Relaxed structures from a DFT study of interstitial Ta in Bi2Te3 (R-3m)

They can include metastable forms and reference structures, such as a clean host or a free molecule. Learned potentials proposed many of the starting structures, and made any amorphous part.

A periodic cell (Bi20TaTe30, charge +3), relaxed in r2SCAN+rVV10:
51
Lattice="-10.9873 3.8061 0 -2.1975 6.3435 -10.4599 -2.1975 -8.8809 -10.4599" pbc="T T T"
Bi -13.175 -0.023 -18.881
Bi -8.762 0.008 -18.815
Te -13.251 2.512 -17.167
Te -11.004 -1.264 -17.084
Te -6.626 -1.309 -17.08
Te -11.023 1.289 -14.356
Te -13.196 -2.561 -14.315
Te -8.823 -2.481 -14.309
Te -4.413 -2.463 -14.312
Te -13.168 5.083 -14.299
Te -8.632 5.058 -14.172
Te -6.582 1.456 -14.149
Bi -13.277 -0.031 -12.651
Bi -6.617 -3.776 -12.61
Bi -11.025 3.726 -12.618
Bi -11.027 -3.797 -12.512
Bi -8.947 -0.038 -12.543
Bi -13.101 7.503 -12.513
Bi -4.322 0 -12.439
Bi -6.573 3.9 -12.164
Te -4.435 -5.174 -10.604
Te -6.671 -1.241 -10.558
Te -8.778 -5.081 -10.485
Te -11.018 -1.272 -10.46
Te -13.169 2.517 -10.546
Te -10.992 6.333 -10.478
Te -8.838 2.543 -10.392
Te -4.353 2.497 -10.38
Te -2.239 6.334 -10.449
Te -6.582 6.435 -10.329
Bi -4.459 -2.64 -8.756
Bi -2.296 -6.517 -8.521
Bi -6.699 1.249 -8.49
Bi -8.91 -2.446 -8.429
Bi -2.077 1.29 -8.392
Bi -10.987 1.333 -8.304
Bi -4.401 5.032 -8.323
Bi -8.728 5.088 -8.291
Te -2.398 -3.807 -6.763
Te -4.437 -0.2 -6.778
Te -6.575 -3.709 -6.627
Te -8.843 -0.027 -6.635
Te -6.606 3.717 -6.626
Te -2.195 3.737 -6.627
Te -10.982 3.773 -6.576
Ta -4.409 -2.547 -5.22
Te -4.391 2.567 -3.858
Te -2.239 -1.37 -3.849
Te -8.755 2.551 -3.77
Bi -2.254 1.251 -2.123
Bi -6.527 1.421 -1.962

A periodic cell (Bi20TaTe30, charge +3, atomic moments summing to 1.4 μB), relaxed in r2SCAN+rVV10:
51
Lattice="-10.9873 3.8061 0 -2.1975 6.3435 -10.4599 -2.1975 -8.8809 -10.4599" pbc="T T T"
Bi -13.16 -0.019 -18.884
Bi -8.762 -0.028 -18.821
Te -13.224 2.521 -17.169
Te -10.992 -1.279 -17.088
Te -6.61 -1.306 -17.076
Te -13.171 -2.529 -14.3
Te -8.812 -2.482 -14.307
Te -4.392 -2.446 -14.313
Te -11.019 1.3 -14.348
Te -13.135 5.099 -14.288
Te -8.642 5.059 -14.159
Te -6.582 1.426 -14.149
Bi -6.603 -3.757 -12.605
Bi -13.256 0.003 -12.63
Bi -8.925 -0.022 -12.553
Bi -11.01 3.724 -12.579
Bi -11.004 -3.787 -12.502
Bi -4.312 0.024 -12.472
Bi -13.077 7.511 -12.472
Bi -6.518 3.875 -12.191
Te -4.422 -5.14 -10.565
Te -6.648 -1.223 -10.562
Te -8.762 -5.066 -10.479
Te -11.01 -1.252 -10.458
Te -13.157 2.535 -10.529
Te -10.958 6.324 -10.468
Te -8.812 2.542 -10.399
Te -4.335 2.493 -10.362
Te -2.217 6.338 -10.447
Te -6.559 6.41 -10.358
Bi -4.464 -2.606 -8.735
Bi -2.269 -6.499 -8.494
Bi -8.892 -2.435 -8.452
Bi -6.672 1.248 -8.453
Bi -2.055 1.291 -8.372
Bi -10.959 1.351 -8.349
Bi -4.376 5.028 -8.322
Bi -8.711 5.071 -8.298
Te -2.339 -3.788 -6.765
Te -4.402 -0.154 -6.778
Te -6.583 -3.754 -6.669
Te -8.836 -0.023 -6.637
Te -6.588 3.72 -6.614
Te -10.945 3.774 -6.578
Te -2.168 3.752 -6.619
Ta -4.395 -2.534 -5.234
Te -4.37 2.578 -3.853
Te -2.203 -1.319 -3.796
Te -8.746 2.553 -3.757
Bi -2.219 1.298 -2.106
Bi -6.513 1.428 -1.973

A periodic cell (Bi20TaTe30, charge +1), relaxed in r2SCAN+rVV10:
51
Lattice="-10.9873 3.8061 0 -2.1975 6.3435 -10.4599 -2.1975 -8.8809 -10.4599" pbc="T T T"
Bi -13.177 0.015 -18.918
Bi -8.773 -0.012 -18.911
Te -13.229 2.514 -17.172
Te -6.616 -1.284 -17.131
Te -11.005 -1.238 -17.131
Te -8.805 2.535 -17.058
Te -13.184 -2.519 -14.311
Te -4.387 -2.468 -14.281
Te -8.779 -2.439 -14.274
Te -10.978 1.308 -14.265
Te -8.598 5.046 -14.262
Te -13.124 5.071 -14.261
Te -6.574 1.505 -14.212
Bi -13.223 0.003 -12.59
Bi -13.152 7.569 -12.564
Bi -11.007 -3.768 -12.532
Bi -6.592 -3.721 -12.523
Bi -8.837 0.028 -12.499
Bi -4.33 0.036 -12.481
Bi -10.966 3.779 -12.498
Bi -6.527 3.896 -12.28
Te -4.416 -5.193 -10.598
Te -8.778 -5.073 -10.517
Te -10.979 -1.271 -10.476
Te -13.157 2.548 -10.527
Te -11.028 6.365 -10.507
Te -6.559 -1.217 -10.396
Te -4.357 2.514 -10.421
Te -8.793 2.557 -10.405
Te -6.611 6.422 -10.39
Bi -2.253 -6.452 -8.503
Bi -4.307 -2.682 -8.487
Bi -8.829 -2.46 -8.415
Bi -6.593 1.237 -8.433
Bi -10.975 1.317 -8.354
Bi -2.177 1.296 -8.365
Bi -4.418 5.071 -8.378
Bi -8.772 5.103 -8.339
Te -6.624 3.797 -6.65
Te -2.193 3.797 -6.669
Te -2.189 -3.924 -6.605
Te -8.808 -0.032 -6.641
Te -11.016 3.767 -6.618
Te -4.454 0.254 -6.375
Ta -4.382 -2.415 -5.626
Te -2.282 -1.334 -3.925
Te -8.76 2.574 -3.817
Te -4.381 2.692 -3.807
Bi -2.241 1.33 -2.06
Bi -6.557 1.381 -2.077
Te -0.033 0.005 -0.052

A periodic cell (Bi20TaTe30, charge +1, atomic moments summing to 1.4 μB), relaxed in r2SCAN+rVV10 with forces of up to 0.10 eV/Å left:
51
Lattice="-10.9873 3.8061 0 -2.1975 6.3435 -10.4599 -2.1975 -8.8809 -10.4599" pbc="T T T"
Bi -13.179 0.004 -18.907
Bi -8.78 -0.029 -18.906
Te -13.223 2.514 -17.177
Te -11.004 -1.257 -17.129
Te -6.615 -1.287 -17.131
Te -8.863 2.498 -17.04
Te -13.178 -2.499 -14.313
Te -8.779 -2.427 -14.287
Te -4.382 -2.441 -14.282
Te -10.999 1.319 -14.254
Te -13.122 5.083 -14.257
Te -6.56 1.457 -14.236
Te -8.621 5.048 -14.215
Bi -6.595 -3.733 -12.552
Bi -13.217 0.004 -12.578
Bi -13.152 7.556 -12.561
Bi -11.001 -3.752 -12.541
Bi -8.823 0.037 -12.501
Bi -4.341 0.035 -12.475
Bi -10.993 3.763 -12.467
Bi -6.517 3.877 -12.339
Te -4.417 -5.178 -10.599
Te -2.219 -8.853 -10.492
Te -8.777 -5.057 -10.509
Te -10.982 -1.248 -10.492
Te -13.182 2.546 -10.49
Te -11.012 6.373 -10.51
Te -6.572 -1.226 -10.425
Te -4.349 2.522 -10.401
Te -8.786 2.563 -10.412
Te -6.595 6.406 -10.407
Bi -2.243 -6.457 -8.507
Bi -4.346 -2.689 -8.455
Bi -8.806 -2.476 -8.421
Bi -6.597 1.232 -8.412
Bi -10.972 1.304 -8.368
Bi -2.164 1.295 -8.353
Bi -8.773 5.083 -8.352
Bi -4.402 5.063 -8.381
Te -6.622 3.785 -6.657
Te -2.187 3.807 -6.651
Te -2.176 -3.92 -6.627
Te -8.811 -0.037 -6.636
Te -11 3.76 -6.619
Te -4.432 0.242 -6.447
Ta -4.413 -2.394 -5.584
Te -2.25 -1.293 -3.925
Te -8.768 2.587 -3.815
Te -4.384 2.675 -3.83
Bi -6.565 1.402 -2.057
Bi -2.24 1.358 -2.062

A periodic cell (Bi20TaTe30, charge -3), relaxed in r2SCAN+rVV10:
51
Lattice="-10.9873 3.8061 0 -2.1975 6.3435 -10.4599 -2.1975 -8.8809 -10.4599" pbc="T T T"
Bi -13.222 -0.07 -18.876
Bi -8.78 0.141 -18.918
Te -13.256 2.556 -17.284
Te -6.609 -1.22 -17.198
Te -10.977 -1.262 -17.15
Te -4.486 -2.477 -14.467
Te -11.048 1.406 -14.471
Te -13.201 -2.577 -14.391
Te -8.838 -2.525 -14.426
Te -6.676 1.382 -14.383
Te -13.091 5.101 -14.297
Te -8.829 5.105 -14.245
Bi -13.229 0.045 -12.775
Bi -8.873 -0.008 -12.703
Bi -4.463 0.024 -12.69
Bi -6.668 -3.705 -12.602
Bi -11.017 -3.764 -12.547
Bi -10.933 3.757 -12.524
Bi -13.077 7.485 -12.508
Bi -6.687 3.718 -12.384
Te -2.291 -1.38 -10.792
Te -6.76 -1.193 -10.766
Te -11.068 -1.262 -10.682
Te -4.419 -4.905 -10.553
Te -4.467 2.542 -10.605
Te -8.815 -5.051 -10.513
Te -8.8 2.453 -10.451
Te -6.53 6.309 -10.398
Te -11.006 6.21 -10.343
Bi -2.243 -6.351 -8.616
Bi -8.812 -2.459 -8.514
Bi -4.231 -1.954 -8.464
Bi -11.284 1.348 -8.483
Bi -6.14 0.788 -8.407
Bi -2.487 0.88 -8.328
Bi -8.713 5.016 -8.322
Bi -4.379 5.001 -8.314
Te -8.769 0.015 -6.851
Te -6.583 -3.674 -6.822
Te -6.531 3.651 -6.7
Te -2.177 3.688 -6.67
Te -2.062 -4.013 -6.416
Ta -2.055 -1.252 -6.444
Te -10.661 3.764 -6.14
Te -4.351 0.238 -5.856
Te -8.659 2.446 -3.737
Te -4.403 2.6 -3.693
Te -2.17 -1.261 -3.636
Bi -6.6 1.195 -1.922
Bi -2.197 1.483 -1.907
Te -10.976 3.812 -0.022

A periodic cell (Bi20TaTe30, charge -3, atomic moments summing to 1.4 μB), relaxed in r2SCAN+rVV10:
51
Lattice="-10.9873 3.8061 0 -2.1975 6.3435 -10.4599 -2.1975 -8.8809 -10.4599" pbc="T T T"
Bi -13.218 -0.078 -18.869
Bi -8.769 0.138 -18.932
Te -13.251 2.546 -17.28
Te -10.971 -1.263 -17.162
Te -6.609 -1.226 -17.216
Te -11.051 1.407 -14.458
Te -13.191 -2.564 -14.402
Te -8.831 -2.515 -14.42
Te -4.484 -2.469 -14.45
Te -6.684 1.385 -14.388
Te -13.116 5.106 -14.316
Te -8.815 5.117 -14.236
Bi -13.23 0.05 -12.758
Bi -8.878 -0.002 -12.702
Bi -4.452 0.035 -12.685
Bi -11.014 -3.763 -12.563
Bi -6.668 -3.698 -12.586
Bi -10.935 3.755 -12.512
Bi -13.062 7.475 -12.508
Bi -6.688 3.716 -12.389
Te -2.297 -1.355 -10.788
Te -11.067 -1.269 -10.687
Te -6.755 -1.173 -10.748
Te -4.408 -4.927 -10.556
Te -4.439 2.561 -10.6
Te -8.823 -5.045 -10.513
Te -8.842 2.45 -10.458
Te -6.547 6.311 -10.408
Te -11.005 6.22 -10.347
Bi -2.213 -6.393 -8.643
Bi -8.809 -2.448 -8.516
Bi -4.273 -1.953 -8.47
Bi -11.308 1.29 -8.475
Bi -6.055 0.734 -8.332
Bi -2.448 0.917 -8.349
Bi -8.7 4.999 -8.341
Bi -4.397 4.997 -8.316
Te -8.791 0.029 -6.858
Te -6.58 -3.665 -6.831
Te -6.546 3.681 -6.68
Te -2.204 3.695 -6.663
Te -2.202 -4.025 -6.415
Ta -2.036 -1.302 -6.398
Te -10.69 3.802 -6.158
Te -4.268 0.223 -5.832
Te -8.662 2.461 -3.773
Te -4.412 2.614 -3.699
Te -2.155 -1.281 -3.615
Bi -2.173 1.472 -1.953
Bi -6.6 1.207 -1.924
Te -10.983 3.816 -0.029

A periodic cell (Bi20TaTe30, charge +5), relaxed in r2SCAN+rVV10:
51
Lattice="-10.9873 3.8061 0 -2.1975 6.3435 -10.4599 -2.1975 -8.8809 -10.4599" pbc="T T T"
Bi -13.171 -0.032 -18.863
Bi -8.782 -0.118 -18.833
Te -13.238 2.509 -17.169
Te -11 -1.296 -17.073
Te -6.642 -1.337 -17.073
Te -13.19 -2.533 -14.317
Te -8.833 -2.505 -14.297
Te -4.422 -2.443 -14.335
Te -11.033 1.272 -14.341
Te -13.139 5.081 -14.308
Te -6.618 1.421 -14.193
Te -8.574 5.039 -14.181
Bi -13.317 -0.014 -12.661
Bi -6.622 -3.767 -12.595
Bi -8.983 -0.056 -12.555
Bi -10.967 3.723 -12.618
Bi -11.035 -3.802 -12.508
Bi -4.306 -0.004 -12.495
Bi -13.1 7.483 -12.499
Bi -6.494 3.869 -12.169
Te -4.441 -5.15 -10.54
Te -8.777 -5.078 -10.493
Te -11.059 -1.243 -10.451
Te -6.641 -1.232 -10.517
Te -13.164 2.561 -10.547
Te -10.972 6.316 -10.472
Te -8.821 2.521 -10.379
Te -4.357 2.504 -10.36
Te -2.238 6.321 -10.423
Te -6.576 6.394 -10.369
Bi -4.434 -2.553 -8.845
Bi -2.306 -6.6 -8.518
Bi -8.984 -2.396 -8.496
Bi -6.679 1.261 -8.434
Bi -2.031 1.314 -8.387
Bi -10.96 1.376 -8.328
Bi -4.407 4.978 -8.301
Bi -8.73 5.058 -8.293
Te -4.395 -0.194 -6.749
Te -6.659 -3.765 -6.642
Te -2.335 -3.784 -6.635
Te -8.856 -0.025 -6.64
Te -6.625 3.706 -6.589
Te -2.179 3.748 -6.607
Te -10.965 3.795 -6.571
Ta -4.51 -2.68 -5.408
Te -4.391 2.589 -3.864
Te -2.26 -1.321 -3.781
Te -8.78 2.549 -3.763
Bi -2.249 1.294 -2.139
Bi -6.54 1.476 -1.967

A periodic cell (Bi20TaTe30, charge -2, atomic moments summing to 0.7 μB), relaxed in r2SCAN+rVV10:
51
Lattice="-10.9873 3.8061 0 -2.1975 6.3435 -10.4599 -2.1975 -8.8809 -10.4599" pbc="T T T"
Bi -13.207 -0.076 -18.87
Bi -8.776 0.141 -18.919
Te -13.25 2.543 -17.27
Te -6.611 -1.245 -17.212
Te -10.969 -1.257 -17.145
Te -4.477 -2.48 -14.458
Te -13.193 -2.551 -14.389
Te -8.828 -2.516 -14.421
Te -11.025 1.406 -14.449
Te -6.674 1.382 -14.379
Te -13.124 5.092 -14.337
Te -8.807 5.106 -14.24
Bi -13.221 0.046 -12.756
Bi -8.865 -0.007 -12.693
Bi -4.464 0.016 -12.693
Bi -11.008 -3.757 -12.56
Bi -6.664 -3.7 -12.594
Bi -10.935 3.756 -12.522
Bi -13.075 7.447 -12.539
Bi -6.697 3.714 -12.376
Te -2.28 -1.374 -10.778
Te -11.064 -1.273 -10.676
Te -6.735 -1.188 -10.721
Te -4.408 -4.919 -10.555
Te -4.448 2.538 -10.574
Te -8.817 -5.045 -10.517
Te -8.828 2.456 -10.456
Te -6.544 6.311 -10.405
Te -11.006 6.217 -10.342
Bi -2.228 -6.435 -8.654
Bi -8.807 -2.461 -8.512
Bi -4.246 -1.985 -8.481
Bi -11.276 1.327 -8.462
Bi -6.158 0.823 -8.369
Bi -2.451 0.892 -8.371
Bi -8.697 5.033 -8.344
Bi -4.388 4.98 -8.317
Te -6.566 -3.658 -6.827
Te -8.779 0.017 -6.831
Te -6.549 3.647 -6.689
Te -2.185 3.665 -6.679
Te -2.165 -3.981 -6.472
Ta -2.046 -1.249 -6.394
Te -10.696 3.838 -6.146
Te -4.328 0.238 -5.848
Te -8.685 2.449 -3.768
Te -4.409 2.613 -3.707
Te -2.175 -1.267 -3.605
Bi -6.593 1.209 -1.935
Bi -2.192 1.504 -1.927
Te -10.982 3.811 -0.021

A periodic cell (Bi20TaTe30, charge -2, atomic moments summing to 2.1 μB), relaxed in r2SCAN+rVV10:
51
Lattice="-10.9873 3.8061 0 -2.1975 6.3435 -10.4599 -2.1975 -8.8809 -10.4599" pbc="T T T"
Bi -13.161 -0.067 -18.91
Bi -8.743 0.108 -18.933
Te -13.229 2.519 -17.256
Te -10.945 -1.257 -17.154
Te -6.589 -1.268 -17.208
Te -8.799 -2.521 -14.396
Te -4.457 -2.477 -14.428
Te -11.033 1.378 -14.436
Te -6.703 1.382 -14.357
Te -13.157 5.111 -14.354
Te -13.173 -2.524 -14.346
Te -8.774 5.098 -14.263
Bi -8.864 -0.024 -12.654
Bi -4.461 0.029 -12.663
Bi -13.222 0.079 -12.691
Bi -6.621 -3.76 -12.608
Bi -10.965 3.77 -12.569
Bi -10.981 -3.752 -12.54
Bi -13.07 7.512 -12.541
Bi -6.695 3.696 -12.362
Te -11.048 -1.303 -10.675
Te -2.309 -1.272 -10.732
Te -6.698 -1.233 -10.695
Te -13.163 -5.064 -10.479
Te -8.781 -5.052 -10.519
Te -4.384 -4.921 -10.511
Te -4.424 2.5 -10.525
Te -8.861 2.431 -10.41
Te -10.95 6.24 -10.393
Te -6.54 6.306 -10.395
Bi -2.198 -6.406 -8.605
Bi -8.812 -2.491 -8.498
Bi -6.602 1.056 -8.521
Bi -4.231 -2.148 -8.397
Bi -2.255 1.064 -8.378
Bi -11.386 1.248 -8.427
Bi -4.362 4.989 -8.371
Bi -8.72 5.049 -8.346
Te -6.568 -3.69 -6.801
Te -8.91 0.006 -6.779
Te -6.544 3.642 -6.711
Te -2.14 3.69 -6.695
Ta -2.018 -1.261 -6.356
Te -2.246 -4.009 -6.318
Te -4.337 0.259 -6.186
Te -10.711 3.868 -6.106
Te -8.674 2.44 -3.791
Te -4.352 2.542 -3.803
Te -2.22 -1.257 -3.604
Bi -6.556 1.195 -2.009
Bi -2.159 1.461 -1.96

A periodic cell (Bi20TaTe30, atomic moments summing to 0.7 μB), relaxed in r2SCAN+rVV10 with forces of up to 0.12 eV/Å left:
51
Lattice="-10.9873 3.8061 0 -2.1975 6.3435 -10.4599 -2.1975 -8.8809 -10.4599" pbc="T T T"
Bi -13.175 0.007 -18.923
Bi -8.78 0.011 -18.914
Te -13.23 2.516 -17.185
Te -6.617 -1.274 -17.142
Te -10.996 -1.24 -17.143
Te -8.828 2.526 -17.011
Te -13.184 -2.522 -14.304
Te -4.394 -2.464 -14.276
Te -8.774 -2.425 -14.279
Te -11.006 1.319 -14.259
Te -8.605 5.009 -14.266
Te -6.554 1.495 -14.219
Te -13.125 5.079 -14.25
Bi -13.222 -0.005 -12.568
Bi -13.164 7.583 -12.556
Bi -10.999 -3.761 -12.538
Bi -6.596 -3.729 -12.525
Bi -4.341 0.044 -12.487
Bi -8.82 0.057 -12.506
Bi -10.977 3.77 -12.474
Bi -6.51 3.923 -12.305
Te -4.423 -5.186 -10.603
Te -8.776 -5.071 -10.515
Te -10.979 -1.259 -10.504
Te -13.174 2.538 -10.502
Te -11.027 6.364 -10.509
Te -6.576 -1.207 -10.416
Te -4.352 2.51 -10.406
Te -8.781 2.566 -10.411
Te -6.602 6.425 -10.39
Bi -2.249 -6.43 -8.499
Bi -4.343 -2.678 -8.451
Bi -8.795 -2.506 -8.424
Bi -6.581 1.218 -8.398
Bi -10.972 1.297 -8.368
Bi -8.771 5.092 -8.354
Bi -4.412 5.075 -8.388
Bi -2.189 1.29 -8.343
Te -6.617 3.804 -6.653
Te -2.189 3.804 -6.665
Te -2.183 -3.914 -6.619
Te -8.809 -0.054 -6.645
Te -11.001 3.752 -6.624
Te -4.441 0.258 -6.375
Ta -4.399 -2.403 -5.602
Te -2.257 -1.308 -3.956
Te -8.758 2.569 -3.817
Te -4.391 2.669 -3.816
Bi -2.25 1.326 -2.063
Bi -6.568 1.357 -2.088
Te -0.025 0.012 -0.053

A periodic cell (Bi20TaTe30, charge +2, atomic moments summing to 0.7 μB), relaxed in r2SCAN+rVV10:
51
Lattice="-10.9873 3.8061 0 -2.1975 6.3435 -10.4599 -2.1975 -8.8809 -10.4599" pbc="T T T"
Bi -13.178 0.014 -18.895
Bi -8.776 -0.044 -18.894
Te -13.223 2.517 -17.165
Te -11.01 -1.254 -17.113
Te -6.613 -1.292 -17.12
Te -8.845 2.528 -17.068
Te -13.181 -2.501 -14.317
Te -8.783 -2.44 -14.284
Te -4.377 -2.444 -14.285
Te -10.98 1.306 -14.262
Te -13.121 5.079 -14.272
Te -6.573 1.464 -14.221
Te -8.608 5.067 -14.223
Bi -6.594 -3.726 -12.552
Bi -13.224 0.007 -12.598
Bi -13.141 7.545 -12.565
Bi -11.009 -3.759 -12.535
Bi -8.845 0.013 -12.499
Bi -4.328 0.031 -12.469
Bi -10.98 3.773 -12.502
Bi -6.533 3.865 -12.307
Te -4.416 -5.189 -10.596
Te -8.782 -5.068 -10.514
Te -10.984 -1.257 -10.467
Te -13.162 2.555 -10.513
Te -11.016 6.373 -10.502
Te -6.555 -1.237 -10.403
Te -4.351 2.53 -10.413
Te -8.788 2.555 -10.404
Te -6.604 6.411 -10.397
Bi -2.249 -6.484 -8.516
Bi -4.312 -2.69 -8.502
Bi -8.844 -2.435 -8.424
Bi -10.97 1.333 -8.356
Bi -6.609 1.251 -8.447
Bi -2.144 1.307 -8.383
Bi -4.407 5.06 -8.367
Bi -8.771 5.097 -8.331
Te -6.625 3.782 -6.65
Te -2.191 3.793 -6.653
Te -2.182 -3.921 -6.609
Te -8.809 -0.02 -6.638
Te -11.015 3.777 -6.612
Te -4.438 0.217 -6.446
Ta -4.395 -2.418 -5.611
Te -2.273 -1.315 -3.91
Te -8.771 2.589 -3.813
Te -4.379 2.688 -3.824
Bi -2.239 1.354 -2.065
Bi -6.554 1.426 -2.047
Te -0.029 0.018 -0.028

A periodic cell (Bi20TaTe30, charge +2, atomic moments summing to 2 μB), relaxed in r2SCAN+rVV10:
51
Lattice="-10.9873 3.8061 0 -2.1975 6.3435 -10.4599 -2.1975 -8.8809 -10.4599" pbc="T T T"
Bi -13.173 -0.002 -18.895
Bi -8.782 -0.045 -18.875
Te -13.213 2.52 -17.168
Te -11.008 -1.27 -17.11
Te -6.614 -1.292 -17.105
Te -8.837 2.526 -17.087
Te -13.185 -2.495 -14.3
Te -8.794 -2.441 -14.295
Te -4.383 -2.435 -14.299
Te -11.012 1.319 -14.303
Te -13.124 5.103 -14.282
Te -6.567 1.453 -14.193
Te -8.637 5.058 -14.193
Bi -6.602 -3.723 -12.57
Bi -13.232 0.02 -12.594
Bi -11.002 -3.76 -12.523
Bi -8.871 0.026 -12.525
Bi -4.319 0.042 -12.489
Bi -10.986 3.763 -12.526
Bi -13.118 7.545 -12.516
Bi -6.527 3.861 -12.28
Te -8.77 -5.055 -10.501
Te -4.422 -5.106 -10.523
Te -10.99 -1.24 -10.477
Te -6.611 -1.207 -10.489
Te -13.168 2.558 -10.506
Te -10.982 6.359 -10.499
Te -4.343 2.518 -10.389
Te -8.802 2.56 -10.412
Te -6.581 6.415 -10.394
Bi -4.401 -2.59 -8.577
Bi -2.251 -6.477 -8.491
Bi -8.838 -2.455 -8.435
Bi -10.956 1.329 -8.372
Bi -6.631 1.251 -8.433
Bi -2.111 1.296 -8.368
Bi -4.392 5.054 -8.363
Bi -8.751 5.081 -8.333
Te -2.232 -3.857 -6.719
Te -8.816 -0.025 -6.638
Te -4.415 0.081 -6.612
Te -10.974 3.776 -6.605
Te -6.607 3.766 -6.64
Te -2.182 3.788 -6.641
Ta -4.409 -2.493 -5.44
Te -2.233 -1.282 -3.846
Te -8.764 2.584 -3.794
Te -4.371 2.654 -3.828
Bi -2.231 1.341 -2.085
Bi -6.548 1.419 -2.033
Te -0.021 0.017 -0.018

A periodic cell (Bi20TaTe30, charge +4, atomic moments summing to 0.7 μB), relaxed in r2SCAN+rVV10:
51
Lattice="-10.9873 3.8061 0 -2.1975 6.3435 -10.4599 -2.1975 -8.8809 -10.4599" pbc="T T T"
Bi -13.176 -0.028 -18.877
Bi -8.774 -0.037 -18.796
Te -13.24 2.51 -17.167
Te -11.011 -1.287 -17.074
Te -6.628 -1.329 -17.07
Te -11.035 1.275 -14.359
Te -13.193 -2.545 -14.319
Te -8.832 -2.499 -14.31
Te -4.412 -2.457 -14.318
Te -13.158 5.081 -14.308
Te -6.607 1.433 -14.157
Te -8.632 5.044 -14.164
Bi -6.619 -3.765 -12.61
Bi -13.288 -0.022 -12.647
Bi -11.025 3.707 -12.622
Bi -11.031 -3.799 -12.512
Bi -8.963 -0.053 -12.547
Bi -4.324 0 -12.462
Bi -13.079 7.481 -12.487
Bi -6.549 3.864 -12.152
Te -4.443 -5.17 -10.575
Te -6.665 -1.243 -10.561
Te -8.781 -5.079 -10.489
Te -11.033 -1.265 -10.456
Te -13.176 2.528 -10.543
Te -10.977 6.316 -10.475
Te -8.833 2.524 -10.391
Te -4.353 2.487 -10.371
Te -2.242 6.325 -10.442
Te -6.578 6.41 -10.359
Bi -4.456 -2.619 -8.787
Bi -2.29 -6.551 -8.515
Bi -6.698 1.253 -8.479
Bi -8.928 -2.421 -8.445
Bi -2.05 1.301 -8.386
Bi -10.982 1.351 -8.323
Bi -4.401 5.014 -8.323
Bi -8.72 5.073 -8.289
Te -2.381 -3.8 -6.766
Te -4.414 -0.195 -6.78
Te -6.596 -3.749 -6.661
Te -8.85 -0.022 -6.631
Te -6.61 3.701 -6.619
Te -2.19 3.744 -6.622
Te -10.972 3.78 -6.575
Ta -4.42 -2.55 -5.246
Te -4.393 2.575 -3.863
Te -2.237 -1.354 -3.807
Te -8.767 2.546 -3.765
Bi -2.247 1.284 -2.135
Bi -6.53 1.462 -1.953

A periodic cell (Bi20TaTe30, charge +2, atomic moments summing to 2 μB), relaxed in r2SCAN+rVV10:
51
Lattice="-10.9873 3.8061 0 -2.1975 6.3435 -10.4599 -2.1975 -8.8809 -10.4599" pbc="T T T"
Bi -8.782 -0.062 -18.865
Bi -13.186 -0.028 -18.884
Te -13.234 2.501 -17.156
Te -11.013 -1.29 -17.101
Te -6.632 -1.342 -17.105
Te -8.816 2.528 -17.069
Te -13.188 -2.53 -14.293
Te -8.821 -2.489 -14.297
Te -4.403 -2.474 -14.296
Te -11.029 1.303 -14.319
Te -13.168 5.096 -14.29
Te -6.578 1.305 -14.231
Te -8.728 5.086 -14.19
Bi -6.617 -3.762 -12.572
Bi -13.254 -0.008 -12.604
Bi -11.019 -3.791 -12.506
Bi -8.904 -0.019 -12.543
Bi -4.345 0.019 -12.47
Bi -11.044 3.742 -12.543
Bi -13.142 7.535 -12.504
Bi -6.578 3.831 -12.369
Te -8.787 -5.079 -10.473
Te -4.433 -5.121 -10.532
Te -11.009 -1.272 -10.451
Te -6.652 -1.235 -10.527
Te -13.182 2.52 -10.514
Te -10.997 6.333 -10.478
Te -2.233 6.335 -10.458
Te -8.826 2.537 -10.421
Te -4.372 2.489 -10.411
Te -6.586 6.376 -10.403
Bi -4.452 -2.577 -8.578
Bi -2.265 -6.487 -8.466
Bi -6.675 1.236 -8.464
Bi -8.865 -2.475 -8.428
Bi -10.965 1.32 -8.393
Bi -2.116 1.27 -8.395
Bi -4.402 5.016 -8.361
Bi -8.753 5.07 -8.334
Te -2.308 -3.814 -6.748
Te -4.437 -0.074 -6.712
Te -8.841 -0.034 -6.646
Te -6.618 3.727 -6.643
Te -2.2 3.738 -6.635
Te -10.973 3.758 -6.617
Ta -4.41 -2.545 -5.215
Te -2.194 -1.268 -3.859
Te -8.774 2.563 -3.776
Te -4.387 2.595 -3.828
Bi -2.236 1.317 -2.068
Bi -6.557 1.402 -2.004

A periodic cell (Bi20TaTe30, charge -1), relaxed in r2SCAN+rVV10 with forces of up to 0.13 eV/Å left:
51
Lattice="-10.9873 3.8061 0 -2.1975 6.3435 -10.4599 -2.1975 -8.8809 -10.4599" pbc="T T T"
Te -15.356 1.277 -20.891
Bi -13.182 -0.092 -18.862
Bi -8.753 0.081 -18.877
Te -6.574 -1.306 -17.167
Te -13.211 2.501 -17.195
Te -10.947 -1.272 -17.104
Te -4.429 -2.506 -14.378
Te -10.979 1.348 -14.373
Te -13.165 -2.485 -14.288
Te -8.77 -2.52 -14.333
Te -6.688 1.348 -14.337
Te -13.16 5.107 -14.34
Bi -8.824 -0.038 -12.579
Bi -4.472 0.002 -12.624
Bi -13.185 0.073 -12.636
Bi -10.979 3.802 -12.596
Bi -13.119 7.522 -12.568
Bi -6.602 -3.778 -12.537
Bi -10.966 -3.745 -12.499
Bi -6.704 3.726 -12.422
Te -2.32 -1.258 -10.697
Te -11.018 -1.315 -10.605
Te -4.481 2.563 -10.595
Te -8.781 -5.074 -10.464
Te -4.375 -4.978 -10.498
Te -6.612 -1.235 -10.548
Te -8.885 2.491 -10.412
Te -11.008 6.246 -10.377
Te -6.539 6.325 -10.396
Bi -2.187 -6.468 -8.559
Bi -6.684 1.238 -8.551
Bi -8.783 -2.495 -8.442
Bi -2.369 1.019 -8.386
Bi -11.306 1.294 -8.438
Bi -4.355 4.979 -8.362
Bi -4.073 -2.383 -8.3
Bi -8.744 5.093 -8.314
Te -8.901 0.05 -6.774
Te -6.57 -3.754 -6.71
Te -2.164 3.649 -6.67
Te -6.56 3.684 -6.671
Te -2.144 -3.988 -6.354
Ta -1.959 -1.168 -6.422
Te -4.519 0.136 -6.355
Te -10.675 3.934 -6.055
Te -6.627 -1.21 -3.826
Te -2.266 -1.219 -3.668
Te -8.684 2.466 -3.732
Te -4.372 2.585 -3.743
Bi -6.581 1.211 -1.97
Bi -2.192 1.453 -1.921
